DFT results

Ni2CoGaO6 (R3)
functional: r²SCAN
net magnetization: 0.20 μ_B/atom

ZnO, +1.2% isotropic strain within the (10-10) plane
functional: SCAN+rVV10
average volume per atom: 11.8 Å³ per atom
measured: unstrained ZnO (P63mc): volume 11.90 Å³/atom (293 K, diffraction)

SnCd3Se4 (I4/mmm), under biaxial strain of -3% in the (001) plane, other dimensions fixed
functional: PET-MAD-S 1.6 (machine-learned potential)
elastic strain energy: 21.24 meV atom⁻¹
average in-plane stress (tensile positive): -5.159 GPa

ZnPo (P63mc), +3% isotropic strain within the (0001) plane
functional: SG4
elastic strain energy: 12.57 meV atom⁻¹
average in-plane stress (tensile positive): 2.208 GPa